First-principles data

rMS-RPBEl gives the Bi_Ge defect (next to 8 Pd and 1 Zr) in Pd₃ZrGe₂ (Pmc2₁) (1 out of 8) (remark: doubtful: it includes the strain energy of another functional's geometry) a substitution energy of 1.0 eV.
r²SCAN gives the V_Hf⁰ defect (next to 6 Hf, 4 Ni and 5 Si) in NiPdHf₃Si₃ (Amm2) (48-site supercell, all Δμ = 0 relative to the elemental phases) a ΔE_f of 3.9 eV.
BEEF-vdW predicts that Sr3In4Al2 (C2/m) has an electronic DOS in a window of about ±0.2 eV centered on the Fermi energy of 0.426 states/eV per atom.
LDA gives InRh₃Mg₂ (010) (Cmmm) (13.2 Å thick film) an electronic DOS in a window of about ±0.2 eV centered on the Fermi energy of 0.544 states/eV per atom.
PET-OMat-S (machine-learned potential) predicts that PdCoTiZr (P4mm) has an elastic stiffness coefficient c44 of 38.28 GPa, an isotropic Poisson ratio (VRH) of 0.404, an aggregate compressional wave velocity V_P of 4.818 km s⁻¹, a transverse acoustic velocity v_T in polycrystalline form of 1.935 km s⁻¹ and a θ_D from the mean sound velocity of 259.9 K.
r²SCAN gives the Ag_Cd defect in CdYb₂S₄ (I4₁/amd) (1 out of 4) a substitution energy of 2.0 eV.
PBEsol gives Ag₂MgBa₃ (P4/mmm) a wavenumber of the lowest-lying optical phonon at the Brillouin zone centre (negative if imaginary) of 39.41 cm-1.
r²SCAN predicts that the (010) surface of InBiS2 (C2/m) (3.7 Å film) has a VBM depth below vacuum of 5.6 eV.
PBEsol predicts that AuAgBiSe3 (P21/m) has an average volume per atom of 24 Å³/atom.
PET-OMat-S (machine-learned potential) gives Sr2Cu6As5 (I4/mmm) (remark: without LO-TO splitting) a highest phonon wavenumber at q = 0 (without LO–TO splitting) of 190 cm-1.
HSE06+D3 predicts that a 2D sheet of 4H-AgI (4-layer stack) has a calculated E_gap of 2.7 eV. Experimentally, bulk AgI (wurtzite, P63mc) has a band gap of 2.8 eV (300 K).
r²SCAN predicts that Cu₃Sr₂O₅ (Cmmm) has a unit cell dimension a of 3.923 Å, a length of lattice vector b of 19.38 Å, a c lattice constant of 3.476 Å, a mass density of 5.603 g/cm3, an average nearest-neighbour interatomic distance of 2.053 Å and a mean nearest-neighbour (NN) distance of strontium for a coordination number of 8 of 2.623 Å. Experimentally, it has a = 3.929 Å (290 K, powder X-ray diffraction, on the paper's own axes).